DFT results

We ran CAM-B3LYP on ordered Mg₀.₄Hg₀.₆Te [I-4m2, #119] (+1.6% biaxial strain in the (001) plane) (remark: doubtful: the k-mesh, or the interpolation on it, may be too coarse) and found that its calculated direct gap Eg,dir is 3.795 eV.
We ran DD-r²SCANH on YZrNO₂ [I2₁2₁2₁, #24] (at 8 GPa) and found that its calculated direct gap Eg,dir is 4.461 eV.
When Ca₂MnSe₃ [Cmcm, #63] (spins alternating (001) planes) is calculated with DFT-HSE06, the calculated direct gap Eg,dir is 2.766 eV and the largest atomic spin magnetic moment is 4.389 μ_B.
In the lab, unstrained Ba3V2O8 (R-3m) shows a band gap of 3.8 eV (powder, diffuse reflectance). When palmierite-type barium orthovanadate (+2% biaxial strain in the (0001) plane) is calculated with r²SCANh, the calculated direct gap Eg,dir is 5.263 eV.
When As₅P₃ [P1, #1] (P1 order with 75% unlike pairs) is calculated with HSE06+D3(BJ), the calculated direct gap Eg,dir is 0.355 eV.
When AgInGeS4 [I-4] is calculated with DFT-HSE06, the calculated direct gap Eg,dir is 2.896 eV.
When C₁₂H₂₄N₂S₂ [P-1, #2] is calculated with DSH, the calculated direct gap Eg,dir is 5.001 eV.
When C3H5N3O8 [Cmc21] is calculated with HISS, the calculated direct gap Eg,dir is 6.561 eV.